Computed values

tetragonal VGeSi (I4mm), same cell size and shape as WGeSi | WC | electronic DOS in a window of about ±0.2 eV centered on the Fermi energy: 0.448 states/eV per atom | mean Fermi speed: 4.748 10⁵ m/s
VPtGa (P-62m) | MACE-MPA-0 (machine-learned potential) | elastic tensor component C44: 56.00 GPa | Poisson's ratio from the Hill-averaged bulk and shear moduli: 0.330 | longitudinal acoustic velocity (polycrystalline average): 4.296 km/s | speed of sound (shear waves, polycrystal): 2.164 km/s | Debye temperature ΘD from the average sound velocity: 294.7 K
hexagonal GaAgZr (P-6m2) | LDA (VWN) | electronic DOS in a window of about ±0.2 eV centered on the Fermi energy: 0.701 states/eV per atom | mean Fermi speed: 3.711 10⁵ m/s
LiCu2VS4 (P-42m) | DFT-HSE06 | highest zone-center phonon frequency of the computed cell: 492.2 cm^-1
HfZr4 (Immm), -2% biaxial strain in the (010) plane | DFT-r2SCAN | electronic DOS in a window of about ±0.2 eV centered on the Fermi energy: 0.814 states/eV per atom | strain energy: 12.28 meV atom⁻¹ | avg. in-plane stress (+ = tension): -4.394 GPa
tetragonal Zn2Cu4La (I4/mmm) | DFT-PBEsol | V/N: 14.9 Å^3/atom
cubic RhNbGe (F-43m) | DFT-PBEsol | bulk elastic modulus: 193 GPa
orthorhombic silver aluminate, sheared by +2.4% between the [001] and [010] axes | DFT-PBEsol (remark: doubtful) | total (electronic + ionic) dielectric constant: 9.9
hcp Pd (P63/mmc) | DFT-PBEsol | Debye temperature ΘD from the average sound velocity: 263.8 K [expt.: Pd (Fm-3m): Debye temperature 274 K (low-temperature value)]
MgSc2Zr (P4/mmm) | HSE12s+SOC | calculated Eg: 0.00 eV
rhombohedral SnCdPb3S5 (R3m), ε_[0001] = -0.5%, uniaxial | DFT-HSE06 | calculated min. direct gap: 0.752 eV | strain energy: 0.121 meV atom⁻¹ | applied uniaxial stress (σ > 0 for tension): -0.310 GPa
orthorhombic SnAl2O5 (Cmcm) | PET-MAD-S 1.6+D3(BJ) (machine-learned potential) | Voigt–Reuss–Hill shear modulus: 84.96 GPa | VRH Young's modulus: 221.0 GPa | Poisson's ratio from the Hill-averaged bulk and shear moduli: 0.301 | longitudinal acoustic velocity (polycrystalline average): 7.866 km/s | speed of sound (shear waves, polycrystal): 4.198 km/s | Debye temperature ΘD from the average sound velocity: 630.1 K
In4SnO8 (C2/m), -1.6% uniaxial strain along [001] | DFT-PBEsol | calculated min. direct gap: 1.145 eV
RhAsSe (P213), at 20 GPa | r2SCAN+D3(BJ) | softest optical mode frequency at q = 0 (negative if unstable): 138.8 cm^-1 | one-third of the trace of the high-frequency dielectric tensor: 16.75 | static refractive index n(0) averaged over directions: 4.093 | linear birefringence (e-ray index minus o-ray index): 0.000
tetragonal PtRh2LaB (P4/mmm) | rev-vdW-DF2 | V/N: 15.9 Å^3/atom
monoclinic Ga2PtRh3 (P2/m), +3% equibiaxial strain in (001) | DFT-HSE06 | calculated Eg: 0.00 eV
rhombohedral SnCdS3 (R-3), same cell size and shape as ZnSnS3 | HLE17 | calculated min. direct gap: 1.195 eV
hexagonal NiAuO2 (P63/mmc) | DFT-PBEsol | softest optical mode frequency at q = 0 (negative if unstable): 58.05 cm^-1
orthorhombic PdMnFe2 (Cmmm) | DFT-PBEsol (remark: not the ground state) | total magnetic moment per atom: 2.00 μB per atom
rhombohedral Zn3PbSTe3 (R3m) | DFT-r2SCAN | heat of formation: -0.50 eV/atom
CaAl2Si2O8 (P-3) | PET-OMAD-S (machine-learned potential) | V/N: 12.9 Å^3/atom [expt.: CaAl2Si2O8 (P-1): volume 12.86 Å³/atom (diffraction)]
LiZrIrPb (F-43m) | DFT-HSE06 | electron effective mass m*: 4.50 mₑ
orthorhombic Pt2CuRu3Zr3Sc3 (Imm2) | HSE12s | electronic DOS in a window of about ±0.4 eV centered on the Fermi energy: 0.372 states/eV per atom | alloy formation enthalpy from the F-43m parent compounds ScZrRuPt and ScZrRuCu: -30.35 meV atom⁻¹
tetragonal PtPd5V2 (I4/mmm) | SevenNet-l3i5 (machine-learned potential) (remark: not the ground state; without LO-TO splitting) | maximum zone-center phonon frequency (no LO-TO splitting): 240 cm^-1